First-principles data

r2SCAN predicts that Be2PN3 in Cmc21 (+1.5% uniaxial strain along [001], other dimensions held) has a calculated smallest direct gap of 5.714 eV.
HSE06 predicts that rhombohedral Mg2STe in R3m, rhombohedral (+4.5% biaxial strain in the (0001) plane, other dimensions held) has a calculated smallest direct gap of 2.316 eV.
HSE03 gives hexagonal ZnO (zinc oxide) in P63mc, hexagonal a calculated smallest direct gap of 2.160 eV. Experiment gives ZnO (wurtzite, P63mc) a band gap of 3.37 eV.
rev-vdW-DF2 predicts that CdI2-type HfS2 (+3% uniaxial strain along [1-100], other dimensions held) has a calculated smallest direct gap of 1.672 eV.
HSE06 predicts that rhombohedral Na2PbSnCl6 (sodium lead tin chloride) in R3, rhombohedral has a calculated smallest direct gap of 4.262 eV.
TM gives tetragonal Ca4S3Se in P4/mmm, tetragonal (at 1 GPa) a calculated smallest direct gap of 2.248 eV.
B3PW91 predicts that rhombohedral Ga4HgSb4Te in R3m, rhombohedral (+1% uniaxial strain along [11-20]) has a calculated smallest direct gap of 0.623 eV.
SCAN0 predicts that orthorhombic Ca3SiO in Imma, orthorhombic (+2% biaxial strain in the (001) plane) has a calculated smallest direct gap of 1.282 eV. As measured, unstrained Ca3SiO (Imma) has a band gap of 0.87 eV (powder, diffuse reflectance).
r2SCAN gives Ba2Lu2O5 in P4/mmm a calculated smallest direct gap of 2.429 eV.
GW (G₀W₀@r²SCAN) predicts that monoclinic Y2Ge2O7 in C2/m, monoclinic (-1% biaxial strain in the (001) plane) has a calculated smallest direct gap of 6.550 eV.
PBEsol predicts that In2S2Se in Cc has a calculated smallest direct gap of 0.910 eV.
HSE06 predicts that FrCsAgGaCl6 in F-43m has a calculated smallest direct gap of 2.401 eV.
HSE06 gives cubic InN a calculated smallest direct gap of 0.483 eV. Experiment gives InN (F-43m) a band gap of 0.61 eV (zincblende, direct).
HSE06 gives monoclinic GaAlO3 (gallium aluminum oxide) in P21/m, monoclinic a calculated smallest direct gap of 5.331 eV. Experiment gives GaAlO3 (alloy, R-3c) a band gap of 6.45 eV (film, XPS energy-loss onset).
PBEsol predicts that trigonal In2GaAl3N6 (indium gallium aluminum nitride) in P31m, trigonal has a calculated smallest direct gap of 1.499 eV.
WC predicts that monoclinic CaGeP2O8 in C2/m, monoclinic (on the lattice of SrGeP2O8) has a calculated smallest direct gap of 4.266 eV.
AK13 gives orthorhombic Mg5SSe4 in Immm, orthorhombic (+2.4% uniaxial strain along [010]) a calculated smallest direct gap of 3.532 eV.
rVV10 gives monoclinic TiClBr3 in Cc, monoclinic a calculated smallest direct gap of 1.568 eV.
HSE06 predicts that orthorhombic AlSe (aluminum selenide) in Pnnm, orthorhombic has a calculated smallest direct gap of 2.333 eV.
TASK gives monoclinic AuK4Br2Cl in P2/m, monoclinic a calculated smallest direct gap of 5.319 eV.
HISS predicts that triclinic Re2As3P5 in P1, triclinic has a calculated smallest direct gap of 0.753 eV and a hole mass (harmonic mean over directions) of 0.386 m_e.
AK13 gives tetragonal PbCd2Hg2Se5 (lead cadmium mercury selenide) in I-4m2, tetragonal a calculated smallest direct gap of 1.036 eV.
HSE06 predicts that Cd5SSe3Te in R3m (+2.4% uniaxial strain along [11-20]) has a calculated smallest direct gap of 0.735 eV, an energy relative to the unstrained cell of 2.403 meV/atom and a uniaxial stress, positive in tension of 1.089 GPa.
HSE06 predicts that rhombohedral KAuF6 (potassium gold fluoride) in R-3m, rhombohedral has a calculated smallest direct gap of 4.635 eV.
DD-RSH-CAM predicts that rhombohedral BiAlF6 (bismuth aluminum fluoride) in R-3, rhombohedral has a calculated smallest direct gap of 10.03 eV.
r²SCAN0 predicts that orthorhombic Al2GaB2N5 in Imm2, orthorhombic (at 8 GPa) has a calculated smallest direct gap of 5.258 eV.
PBEsol gives orthorhombic Zn3Se2Te in Imm2, orthorhombic (-3% biaxial strain in the (001) plane) a calculated smallest direct gap of 0.951 eV.
DD-RSH-CAM gives trigonal Ba2CaTe3 (barium calcium telluride) in P-3m1, trigonal a calculated smallest direct gap of 3.200 eV.
HSE06 gives hexagonal BaMg3S4 (barium magnesium sulfide) in P63/mmc, hexagonal (on the lattice of BaMg3Se4) a calculated smallest direct gap of 2.850 eV.
DD-r²SCANH predicts that rhombohedral Al3GaSbAs3 in R3m, rhombohedral has a calculated smallest direct gap of 1.578 eV.
DD-r²SCANH predicts that trigonal Al5InAs3P3 in P3m1, trigonal has a calculated smallest direct gap of 2.347 eV.
r²SCAN0 gives Ba3In2O6 in I4/mmm a calculated smallest direct gap of 3.820 eV.